First-principles data

Within PBEsol, a neutral vacant N site (VN) (site 1 of 3) in BaFeN3 (barium iron nitride) (P-1) (periodic cell with 30 atoms) is found to have an average outward breathing displacement of the defect's nearest neighbours of 0.525 Å and a largest host-atom relaxation distance of 1.654 Å. Fe2Co3Ge (P-3m1) was studied in HSE06, where its calculated bandgap equals 0.00 eV. Within HSE06, a Ge-on-Sb substitution (GeSb) (5-fold site) in Sr2Ir4SnSb3 (strontium iridium tin antimonide) (C222) (1 in every 9 substituted) is found to have a near-Fermi-level density of states (DOS, window half-width ≈ 0.4 eV) of 0.385 states/eV per atom. A Bi-on-Se substitution (BiSe) in CdHg3Se4 (cadmium mercury selenide) (I-42m) (1 in every 16 substituted) was studied in r2SCAN+rVV10 (remark: doubtful: the moment doesn't fit the electron count, so bands are partly filled on this k-mesh), where its net spin magnetisation per cell equals 0.750 Bohr magnetons and its maximum site-projected spin moment equals 0.200 Bohr magnetons. A neutral Zn-on-As antisite (ZnAs) (next to 1 Hf, 2 La and 3 Zn) in LaZnHfAs3 (lanthanum zinc hafnium arsenide) (P2_1/m) (24-atom host supercell, chemical potentials taken from the elemental phases) was studied in r²SCAN, where its E_form equals 2.54 eV. Within r²SCAN, the (10-11) surface of Li6UO6 (lithium uranium oxide) (R-3m) (film 5.2 angstroms in thickness) is found to have a calculated minimum direct energy gap of 2.399 eV. A neutral Au vacancy in Hf5Fe2Au (I4/mcm) (32-atom cell, from the pure elements) was studied in rev-vdW-DF2 (remark: doubtful: it includes the strain energy of another functional's geometry), where its E_form equals 2.82 eV. TiMo2Al8 (Cm) was studied in LDA, where its near-Fermi-level density of states (DOS, window half-width ≈ 0.4 eV) equals 0.460 states/eV per atom. As substituting for Ge in Hf3Zr2Ge3 (P63/mcm) (1 in 12) was studied in rev-vdW-DF2 (remark: doubtful: it includes the strain energy of another functional's geometry), where its energy of substitution equals -0.43 eV. Within PBEsol+DMFT, La3MnFeSb3O14 (R-3m) is found to have a calculated bandgap of 1.08 eV. A neutral Bi interstitial in Y6PdBi2 (P31m) (27-atom cell) was studied in r²SCAN (remark: doubtful: a label or description may not fit the structure that was computed), where its largest host-atom relaxation distance equals 2.694 Å. An Al-on-Ag substitution (AlAg) in PtAg3 intermetallic (Pm-3m) (1 in every 24 substituted) was studied in r²SCAN, where its near-Fermi-level density of states (DOS, window half-width ≈ 0.4 eV) equals 0.241 states/eV per atom. the Hf3NbCN2 (010) surface (Imm2) (film 9.0 angstroms in thickness) was studied in HSE06, where its calculated bandgap equals 0.00 eV. A neutral native Ti interstitial (Ti_i) in Ba2TiNbO6 (barium titanium niobium oxide) (P4/mmm) (30-atom host supercell, chemical potentials taken from the elemental phases) was studied in r²SCAN (remark: doubtful: two programs disagree under PBEsol), where its E_form equals 5.18 eV. Within HSE06, a neutral Ti-on-Au antisite in Ti6PtAu (Pm-3) (32-atom cell, from the pure elements) (remark: doubtful: it includes the strain energy of another functional's geometry) is found to have an E_form of 2.50 eV. A neutral native As interstitial (As_i) in Ta3As (tantalum arsenide) (P1) (32-atom cell, As-rich growth conditions) was studied in r²SCAN, where its E_form equals 3.71 eV. Within r²SCAN, MgZr3Ir2NiAl2 (Amm2) is found to have a density ρ of 8.507 g/cm³, an avg. NN distance rNN of 2.611 Å and a mean interatomic distance between aluminum and its 2 nearest neighbouring atoms of 2.431 Å. The (100) surface of SrInP (Pnma) (3.7 Å film) was studied in HSE06 (remark: doubtful: this k-mesh is coarse for a metal), where its electron affinity (EA) equals 3.07 eV. the gamma-CuTi-type TiAg (101) surface (film 5.4 angstroms in thickness) was studied in LDA (remark: doubtful), where its near-Fermi-level density of states (DOS, window half-width ≈ 0.2 eV) equals 1.064 states/eV per atom. Within PBEsol, a neutral native Au interstitial (Au_i) in Ni3Au2CuSn6 intermetallic (P-31m) (36-atom host supercell, chemical potentials taken from the elemental phases) is found to have an E_form of 0.03 eV. VCd3Ga3 intermetallic (R-3m) was studied in PBEsol+DMFT, where its largest persistent d-electron local moment in the paramagnet equals 0.522 Bohr magnetons, its maximum short-time (τ = 0) d-shell moment equals 2.138 Bohr magnetons and its quasi-particle mass in units of the bare band mass equals 1.299. Experiment gives SrTiO3 (perovskite, I4/mcm) a band gap of 3.25 eV (single crystal, 8 K, time-gated photoluminescence). A Bi-on-Ti substitution (BiTi) in antiferrodistortive SrTiO3 (1 in every 8 substituted) was studied in r²SCAN (remark: doubtful), where its calculated largest energy gap near the Fermi level equals 1.267 eV. Within vdW-DF-cx, the (100) surface of TiAg4 intermetallic (I4/m) (film 6.4 angstroms in thickness) is found to have a WF of 4.25 eV. Within vdW-DF-cx, PdNi3GeSi (P3m1) (remark: doubtful: it includes the strain energy of another functional's geometry) is found to have a formation energy per atom of -0.44 eV per atom.